Calculated properties

Task: estimate the HSE result for the scandium niobium boride ScNb₂B₆ in P6/mmm.
Answer: lowest Γ-point phonon frequency excluding acoustic modes (imaginary reported as negative) 239.6 cm^-1

Task: estimate the GGA-PBEsol result for Zr2Co2Ag in Immm (+0.75% biaxial strain in the (001) plane).
Answer: atomic volume 16 Å3/atom

Task: estimate the r²SCAN result for Ga₄CO₄ in I-4 (ε = +1.5% along [110], all other strain components zero).
Answer: average nearest-neighbour interatomic distance 1.889 Å, shortest O–neighbor distance in the first coordination shell 1.880 Å and maximum first-shell O–neighbour separation r_max 1.929 Å

Task: estimate the HSE result for CdZn3S2Te2 in Pm.
Answer: lowest Γ-point phonon frequency excluding acoustic modes (imaginary reported as negative) 46.16 cm^-1

Task: estimate the GGA-PBEsol result for B3 aluminum antimonide.
Answer: atomic volume 29 Å3/atom
In experiments on it, the volume is 28.86 Å³/atom (diffraction).

Q: What does r²SCAN give for the chromium germanide CrGe₂ in P6₂22 (lattice fixed to that of CrSi₂)?
A: The lowest Γ-point phonon frequency excluding acoustic modes (imaginary reported as negative) is 152.1 cm^-1.

Task: estimate the HSE result for Ga2ZnGeN4 in I-4.
Answer: atomic volume 11 Å3/atom

Task: estimate the r²SCAN result for ZrNbAs2 in P63mc.
Answer: formation enthalpy -0.9 eV/atom

Task: estimate the SCAN result for the hafnium mercury telluride HfHgTe₂ in R-3m.
Answer: formation enthalpy -0.6 eV/atom

Task: estimate the GGA-PBEsol result for NiPdZn₁₀ intermetallic in C2/m.
Answer: atomic volume 13 Å3/atom

Task: estimate the HSE result for Bi₄O₄TeS in Cmmm.
Answer: formation enthalpy -0.8 eV/atom

Task: estimate the HSE result for the titanium nickel palladium germanide Ti₃NiPd₂Ge₃ in Amm2.
Answer: DOS within ~0.4 eV of EF 0.364 states/eV per atom, GH 75.50 GPa, VRH-averaged elastic modulus E 197.2 GPa, maximum zone-centre phonon frequency ω_max of the modelled cell 286.6 cm^-1, enthalpy of mixing ΔH_mix from the P-62m end members TiPdGe and TiNiGe 1.618 meV atom⁻¹ and Poisson's ratio (Hill) 0.306

Task: estimate the GGA-PBEsol result for WRu₂Ag intermetallic in Ama2 (lattice fixed to that of WRu₂Ir).
Answer: DOS within ~0.2 eV of EF 0.754 states/eV per atom

Q: What does SCAN+rVV10 give for half-Heusler TiPtGe in F-43m (+1.5% biaxial strain in the (110) plane)?
A: The E_strained − E_unstrained is 7.235 meV atom⁻¹ and the average in-plane stress (σxx + σyy)/2 (tensile > 0) is 4.547 GPa.

Q: What does optB88-vdW give for the lutetium tantalum sulfide LuTaS₄ in C2/c (ε_[001] = +1.5%, uniaxial)?
A: The E_strained − E_unstrained is 0.743 meV atom⁻¹ and the uniaxial stress (tension positive) is 1.837 GPa.

Q: What does r2SCAN+SOC give for V₅Pd intermetallic in Cmmm (under 3 GPa)?
A: The atomic volume is 13 Å3/atom.

Task: estimate the r2SCAN+D3(BJ) result for Hg3GeO4 in P1.
Answer: me* 0.58 m0

Task: estimate the PET-OMat-S (machine-learned potential) result for TiNb₂Ni₂Ru intermetallic in I4/mmm.
Answer: K0 186 GPa

Task: estimate the PBEsol+SOC result for TiRhAg₂Al₈ intermetallic in P422 (lattice fixed to that of TiRhCu₂Al₈).
Answer: DOS within ~0.4 eV of EF 0.461 states/eV per atom

Q: What does GGA-PBEsol give for the rubidium mercury phosphide Rb₄HgP₂ in R-3m?
A: The formation enthalpy is -0.3 eV/atom.

Q: What does RPA@r2SCAN give for the molybdenum gallium nitride MoGaN₂ in P3m1?
A: The formation enthalpy is -0.1 eV/atom.

Task: estimate the HSE result for Rb4HCl3 in Cmmm (at 4 GPa).
Answer: calculated band gap 5.3 eV

Task: estimate the HISS result for WAl₅ intermetallic in R32.
Answer: atomic volume 15 Å3/atom

Task: estimate the PET-MAD-S 1.6 (machine-learned potential) result for WGe₂ (tungsten digermanide) in I4/mmm.
Answer: lowest Γ-point phonon frequency excluding acoustic modes (imaginary reported as negative) 168.8 cm^-1